DFT results

When HfNbO4 (space group P21212) is calculated with PBEsol, the average DOS within approximately ±0.4 eV of the Fermi level is 0.484 states/eV per atom.
We ran SCAN on Ta3NbC4 (space group P-1) (C2/m order with 42% unlike pairs) and found that its average DOS within approximately ±0.4 eV of the Fermi level is 0.320 states/eV per atom.
We ran PBE on Ba₂Pd₇Hg₃O₁₄ (space group C2/m) (+1.2% uniaxial deformation along [001]) and found that its average DOS within approximately ±0.4 eV of the Fermi level is 0.190 states/eV per atom, its strain energy is 0.891 meV/atom and its uniaxial stress (+ tensile, − compressive) is 1.568 GPa.
When KW2Se4 (space group Fd-3m) (at 3 GPa) is calculated with PBEsol, the average DOS within approximately ±0.4 eV of the Fermi level is 1.273 states/eV per atom.
We ran PW91 on CsMnP (space group P4/nmm) (spins ferromagnetic) and found that its average DOS within approximately ±0.4 eV of the Fermi level is 0.821 states/eV per atom, its spin polarisation near the Fermi level is -46.37 % and its maximum site-projected spin moment is 1.617 μ_B. Experimentally, CsMnP (P4/nmm) has an ordered moment of 3.55 μB (powder, for Mn, 5 K, neutron diffraction).
We ran GFN1-xTB (tight binding) on W₂TiMoSe₈ (space group Pmm2) (external pressure of 1 GPa) and found that its average DOS within approximately ±0.4 eV of the Fermi level is 0.404 states/eV per atom.
We ran r²SCAN on Mn₃PtZn₄ (space group Cmmm) (non-spin-polarized) and found that its average DOS within approximately ±0.4 eV of the Fermi level is 1.022 states/eV per atom.
We ran r²SCAN on ZrTi₂TaSi₈ (space group Pmm2) and found that its average DOS within approximately ±0.4 eV of the Fermi level is 0.334 states/eV per atom.